Simulation summary

crystal & space group & case & expt. & functional & remark & result \\
\hline
ZrMoN$_{2}$ & #187 & - & - & RPBE & - & density of states within about 0.2 eV of the Fermi level 0.412 states/eV per atom; mean Fermi velocity 4.383 10⁵ m/s \\
Co2Ni2GeSi3 & Pm & on the lattice of Pt2Ni2GeSi3 & - & AM05 & - & density of states within about 0.2 eV of the Fermi level 0.420 states/eV per atom \\
CSi$_{3}$ & #160 & - & - & DFT (LDA) & - & density of states within about 0.2 eV of the Fermi level 0.186 states/eV per atom; mean Fermi velocity 7.254 10⁵ m/s \\
γ-InSe & #160 & - & - & PBE+D3(BJ) & - & lowest optical phonon at the zone centre (negative if imaginary) 38.56 cm⁻¹ \\
ScBiSb$_{2}$Te$_{6}$ & - & sheet, +1.5% biaxial strain in its plane & - & DFT (LDA) & doubtful & ionization potential 5.14 eV \\
AlN & - & sheet & - & DFT (LDA) & - & electron affinity 2.64 eV \\
Sn$_{2}$PbSi & #160 & +2% uniaxial strain along [0001], other dimensions held & - & DFT-r2SCAN & - & mean distance to the nearest neighbour 2.707 Å; shortest distance from Pb to its first shell of neighbours 2.755 Å; longest distance from Pb to its first shell of neighbours 2.962 Å \\
Au$_{5}$Ag$_{6}$Al$_{3}$ & #156 & - & - & DFT-PBE & doubtful: it includes the strain energy of another functional's geometry & energy of formation -0.06 eV per atom \\
TlNbO$_{4}$ & #65 & - & - & DFT-PBEsol & - & bulk modulus 155 GPa \\
InS & - & sheet, +2.4% uniaxial strain along a shortest lattice vector, other dimensions held & - & AM05 & - & calculated band gap 1.68 eV \\
MgZn$_{3}$O$_{4}$ & #8 & -1% uniaxial strain along [001] & - & DFT-PBEsol & - & longest distance from Mg to its first shell of neighbours 1.976 Å; mean transverse strain 0.362 % \\
TiNbO$_{4}$ & #65 & +3.38% shear strain between [001] and [010] & - & DFT-PBEsol & - & mean distance to the nearest neighbour 1.983 Å; shortest distance from Ti to its first shell of neighbours 1.971 Å; longest distance from Ti to its first shell of neighbours 1.990 Å \\
FeCoMnNi & #47 & -1% uniaxial strain along [100] & - & DFT-PBE & - & density of states within about 0.2 eV of the Fermi level 1.340 states/eV per atom; mean Fermi velocity 2.611 10⁵ m/s; spin polarisation near the Fermi level 36.63 %; largest spin moment on one atom 1.645 μB \\
HfTaNbC3 & P3m1 & -1% uniaxial strain along [0001] & - & rev-vdW-DF2 & - & density of states within about 0.2 eV of the Fermi level 0.261 states/eV per atom; energy relative to the unstrained cell 1.682 meV/atom; uniaxial stress, positive in tension -4.745 GPa \\
Nb$_{2}$RuCu & #123 & - & - & rev-vdW-DF2 & - & volume 15.4 Å³ per atom \\
wurtzite InP & - & - & InP (P63mc): band gap = 1.42 eV (nanostructure, 300 K, photoluminescence) & DFT-HSE06 & - & calculated band gap 1.30 eV \\
Hg$_{2}$STe & #123 & - & - & CHGNet 0.3.0 (machine-learned potential) & doubtful: it relaxed to a cell whose proportions differ from the given one's by over 8% & volume 27.1 Å³ per atom \\
Cd$_{3}$Zn$_{3}$S$_{5}$Se & #8 & - & - & Stillinger-Weber (force field) & - & volume 22.8 Å³ per atom \\
ScAlN$_{2}$ & #166 & +2% uniaxial strain along [11-20] & - & AM05 & - & volume 9.9 Å³ per atom \\
HfZrO$_{4}$ & #115 & -1.5% biaxial strain in the (001) plane & - & DFT (LDA) & - & lattice constant a 3.492 Å; lattice constant c 5.131 Å; density 8.858 g/cm³; mean distance to the nearest neighbour 2.048 Å; shortest distance from Hf to its first shell of neighbours 2.042 Å; longest distance from Hf to its first shell of neighbours 2.290 Å \\
Bi$_{2}$CoNiO$_{6}$ & #99 & - & - & DFT-PBEsol & - & density of states within about 0.2 eV of the Fermi level 0.489 states/eV per atom; spin polarisation near the Fermi level -46.53 %; largest spin moment on one atom 0.724 μB \\
ZrTi$_{3}$Si$_{4}$ & #25 & - & - & DFT-PBE & - & density of states within about 0.2 eV of the Fermi level 0.484 states/eV per atom \\
PbCdS$_{2}$ & #156 & at 2 GPa & - & WC & doubtful & hole mass (harmonic mean over directions) 0.733 m_e \\
Ga$_{2}$AlP$_{3}$ & #156 & - & - & GLLB-SC & - & hole mass (harmonic mean over directions) 0.283 m_e \\
CuO & #131 & +1.5% biaxial strain in the (001) plane & - & DFT-PBE & - & density of states within about 0.2 eV of the Fermi level 0.554 states/eV per atom; mean Fermi velocity 2.987 10⁵ m/s; energy relative to the unstrained cell 2.784 meV/atom; mean in-plane stress, positive in tension 2.826 GPa \\
willemite-II Si$_{3}$N$_{4}$ & - & -1.5% uniaxial strain along [001] & Si3N4 (amorphous): electron mass = 0.5 m_e (film, approximate value) & GFN1-xTB (tight binding) & - & mean electron mass 0.74 electron masses \\
Sr$_{2}$In$_{3}$As$_{3}$ & #99 & - & - & PET-OMat-S (machine-learned potential) & without LO-TO splitting & top optical phonon 158 cm⁻¹ \\
Au2Ni3Sn2 & Cm & -2.4% uniaxial strain along [010], other dimensions held & - & DFT-r2SCAN & - & density of states within about 0.2 eV of the Fermi level 0.600 states/eV per atom \\
zinc-blende AlAs & #216 & at 3 GPa & AlAs (F-43m) at ambient pressure: band gap = 2.17 eV (298 K) & DFT-HSE06 & - & calculated band gap 2.07 eV \\
InGa$_{3}$Se$_{3}$S & #156 & - & - & PET-MAD-S 1.6+D3(BJ) (machine-learned potential) & - & shear modulus (Hill average) 19.25 GPa; Young's modulus (Hill average) 48.34 GPa; elastic constant C11 93.29 GPa; elastic constant C12 27.20 GPa; elastic constant C13 11.39 GPa; elastic constant C33 40.26 GPa \\
PtPdSi$_{2}$ & #31 & - & - & PET-OMat-S (machine-learned potential) & - & bulk modulus 158 GPa \\
Pb$_{2}$Si$_{3}$C$_{3}$Sn$_{2}$ & #160 & at 8 GPa & - & DFT (LDA) & - & volume 16.3 Å³ per atom \\